DFT results

optPBE-vdW run on copper metasilicate (P21/m), Re dopant on a Cu site, 1 out of 6 (remark: not the ground state; doubtful: the moment doesn't fit the electron count, so bands are partly filled on this k-mesh) finished: net magnetic moment of the simulation cell (spin only) = 6.763 Bohr magnetons, highest spin moment of any atom = 3.179 Bohr magnetons
HSE06 run on AgAuMg2 (Fm-3m), (110) slab, 11.5 Å slab finished: E_vac − EF = 4.1 eV
HISS run on Br2ClY (C2/m), 2D sheet, thickness of 5 layers finished: calculated min. direct gap = 5.688 eV
rVV10 run on GaGeTe3 (P-31m) finished: incompressibility = 27 GPa
PBEsol run on CGaTa2 MAX phase, vanadium dopant on a Ta site, 1 out of 16 finished: electronic density of states near the Fermi level (within about 0.4 eV) = 0.374 states/eV per atom
r2SCAN run on B4GaP5 (Imm2), neutral P vacancy (next to 2 B and 2 Ga), 30-atom supercell finished: net magnetic moment of the simulation cell (spin only) = 1 Bohr magnetons, highest spin moment of any atom = 0.199 Bohr magnetons
evGW0@r2SCAN run on Al3Ga2P2Sb3 (Cm) finished: calculated VBM–CBM gap = 1.1 eV
N12-SX run on Hg4MgSeTe4 (Imm2), (010) slab, 9.1 Å slab (remark: doubtful: the cells may differ in a second way, such as a distortion that only some of them made, so their differences needn't come from the stated change) finished: E_vac − E_VBM = 5.2 eV
SOGGA11 run on AlBa2Ga3O8 (P3) (remark: doubtful: this method may have relaxed the cell to another structure than the given one) finished: volume = 17 A^3/atom
PBEsol run on Cd5HgS4Te2 (P1), Se dopant on a S site (site 3 of 4), 1 out of 16 finished: ΔE_sub = 0.1 eV
mBEEF run on EuPt2 (Fd-3m) finished: electronic density of states near the Fermi level (within about 0.4 eV) = 2.263 states/eV per atom, electron spin polarization in an energy window around EF = 78.05 %, highest spin moment of any atom = 6.692 Bohr magnetons [lab value: ordered moment = 7 μB (single crystal, for Eu, magnetization)]
SOGGA run on Cu2SnTe3 (Cm), As dopant on a Sn site, 1 out of 5 finished: electronic density of states near the Fermi level (within about 0.4 eV) = 0.274 states/eV per atom
EAM (force field) run on MgZr4Cu (P4/mmm) finished: C44 = 60.65 GPa, νH = 0.348, longitudinal sound velocity vl (polycrystalline) = 4.796 km s⁻¹, aggregate shear-wave velocity VS = 2.315 km s⁻¹, elastic Debye temperature θD = 283.3 K
PBEsol run on Au5Cu6Mn (Immm), (001) slab, 11.8 Å slab finished: E_vac − EF = 4.9 eV
GW (G₀W₀@r2SCAN) run on half-Heusler AsIrTi (F-43m), Sb dopant on an As site, 1 out of 16 finished: calculated largest gap near EF = 0.995 eV, calculated gap between the highest occupied and lowest unoccupied levels = 0.995 eV
vdW-DF2 run on FeNi6Ge (P4/mmm), neutral Ni-on-Ge antisite, 32-atom cell, from the pure elements (remark: doubtful: it includes the strain energy of another functional's geometry) finished: formation energy E_f = -0.1 eV
HSE06 run on LaGa2Ge2 (P-3m1) finished: electronic density of states near the Fermi level (within about 0.4 eV) = 0.266 states/eV per atom
r2SCAN run on Cs3H4KS2Se2 (P1) finished: strong-absorption edge at α = 10 × 10⁴ cm⁻¹ = 4.231 eV, reflectance at 589 nm = 8.148 %, index of refraction at 589 nm = 1.799, extinction coefficient at 589 nm = 0.000, index of refraction at 193 nm = 1.880, extinction coefficient at 193 nm = 0.530
DD-PBE0 run on Bi4Si3O12 (I-43d), Mg substituting for Si, 1 in 6 finished: calculated largest gap near EF = 4.429 eV, calculated gap between the highest occupied and lowest unoccupied levels = 0.947 eV, net magnetic moment of the simulation cell (spin only) = 2 Bohr magnetons, highest spin moment of any atom = 0.157 Bohr magnetons [lab value: undoped Bi4Si3O12 (I-43d): optical gap = 4.35 eV (single crystal, transmission cut-off wavelength)]
r2SCAN run on AgAl7La2 (P4mm), neutral Al vacancy (site 4 of 5), vs. pure elements, 40 atoms/cell finished: formation energy E_f = 1.1 eV
PBEsol run on Mg4ZnIn5 (P4/mmm), (110) surface, 8.9 Å film finished: electronic density of states near the Fermi level (within about 0.2 eV) = 0.433 states/eV per atom
r2SCAN run on CaCoH6Li (F-43m) finished: formation energy = -0.5 eV per atom
r2SCAN run on AuBiInNi3 (P3m1), (11-20) slab, 4.4 Å slab finished: E_vac − EF = 4.4 eV
PBEsol run on Al4CrHf (Pmma), Sc dopant on a Hf site, with 25% scandium finished: electronic density of states near the Fermi level (within about 0.4 eV) = 0.581 states/eV per atom, electron spin polarization in an energy window around EF = -7.88 %, net magnetic moment of the simulation cell (spin only) = 4.627 Bohr magnetons, highest spin moment of any atom = 1.291 Bohr magnetons